Simulation summary

ZrMnCu2Te4 (Fmm2) by BEEF-vdW → hole eff. mass (directional harmonic avg.) 1.200 m_0, highest spin magnetic moment among all atomic sites 4.198 μ_B
Li2CaSrP2 (P-3m1) by DFT (PBEsol) → Debye temperature Θ_D from the average sound velocity 457.0 K
Ga2CaS3Se (P1) by SevenNet-l3i5 (machine-learned potential) → cell volume per atom 25 Å3/atom
Ag2CdVTe4 (I-42m), -1% uniaxial strain along [001] by r2SCAN meta-GGA → softest optical mode frequency at q = 0 (negative if unstable) 32.33 cm^-1
IrAsTe (Pca2_1) by BEEF-vdW → cell volume per atom 21 Å3/atom
Al2PAsO8 (Cmmm), on the lattice of Al2PSbO8 by HSE06 hybrid DFT → computed band gap 2.8 eV
ScInAl2N4 (P-4m2), +2.4% biaxial strain in the (100) plane by r2SCAN meta-GGA → energy difference ΔE with respect to the unstrained lattice 15.38 meV/atom, average of the two in-plane principal stresses (tension taken as positive) 8.149 GPa
Mo6V4TiZr (C2/m) by HSE06 hybrid DFT → cell volume per atom 15 Å3/atom
BiHfMg (P4/nmm) by PET-OMat-S (machine-learned potential) → softest optical mode frequency at q = 0 (negative if unstable) 50.95 cm^-1
AgAuSr (P-6m2) by r2SCAN meta-GGA → lattice parameter a 4.737 Å, unit-cell edge length c 4.013 Å, theoretical density 8.357 g cm⁻³, mean distance to the closest neighbouring atom 2.954 Å
Ag2CuZr (I4/mmm) by SevenNet-l3i5 (machine-learned potential) (remark: without LO-TO splitting) → highest optical phonon frequency at Γ 176 cm^-1
Sr4N2HI (R-3m) by LDA (VWN) (remark: doubtful) → hole eff. mass (directional harmonic avg.) 3.725 m_0
SnAgIrHf (I-4m2) by r2SCAN meta-GGA → cell volume per atom 18 Å3/atom
GaAuSe2 (P4_2/m) by r2SCAN meta-GGA → Debye temperature Θ_D from the average sound velocity 109.7 K
GaTaZrC (P-3m1) by rev-vdW-DF2 → DOS within ~0.2 eV of E_F 0.297 states/eV per atom
Ga2Ni2MgLa (P-3m1), at 6 GPa by LDA (VWN) → computed band gap 0.0 eV
Sc4Se5S (Pm) by r2SCAN meta-GGA → computed direct band gap 1.419 eV
InZn2Sr (F-43m) by HSE06 hybrid DFT → DOS within ~0.2 eV of E_F 0.336 states/eV per atom, C11 49.23 GPa, C12 29.91 GPa, C44 -1.90 GPa
MgNi2IrB (P4/mmm), on the lattice of IrNi2InB by optB86b-vdW → computed band gap 0.0 eV
Rh5Ru (Cmmm) by DFT (PBEsol) → K_0 304 GPa
Ba2InTaO6 (Fm-3m) by r2SCAN+D3(BJ)-ATM (remark: without LO-TO splitting) → highest optical phonon frequency at Γ 823 cm^-1
Ru2Zr2Ca (I4/mmm) by HSE06 hybrid DFT → formation energy from the elements -0.3 eV atom⁻¹
WMo (Fd-3m) by HSE06 hybrid DFT (remark: doubtful: it includes the strain energy of another functional's geometry) → formation energy from the elements 0.0 eV atom⁻¹
Hg3S2Te (R3m) by DFT (PBEsol) → K_0 51 GPa
AlIn3P2Sb2 (P3m1) by DFT (PBEsol) (remark: without LO-TO splitting) → highest optical phonon frequency at Γ 406 cm^-1
SnAlO3 (P-31m), on the lattice of AlGeO3 by DFT (PBEsol) → ε(0) 22
ZnMg3Ge2O8 (R-3m) by r2SCAN meta-GGA → average electronic part of the relative permittivity 3.404, directionally averaged long-wavelength refractive index 1.845, Δn (n_e − n_o) -0.034
2H-CuScO2 (P6_3/mmc), -2% uniaxial strain along [1-100] by DFT-LDA → cell volume per atom 12 Å3/atom [measured: unstrained CuScO2 (P63/mmc): volume = 12.77 Å³/atom (50 K, diffraction)]
chalcopyrite CdSnAs2 (I-42d) by DFT-LDA → cell volume per atom 27 Å3/atom
ZnBa2Si (Amm2) by DFT (PBEsol) → cell volume per atom 32 Å3/atom
Pd2CuSn (I4/mmm) by MACE-MPA-0 (machine-learned potential) → C44 61.80 GPa, ν (Hill average) 0.353, longitudinal wave speed c_L in a polycrystal 4.218 km s⁻¹, v_t (polycrystal) 2.012 km s⁻¹, Debye temperature Θ_D from the average sound velocity 269.3 K
HfCu2Na2Te4 (C2/m) by r2SCAN meta-GGA → formation energy from the elements -0.7 eV atom⁻¹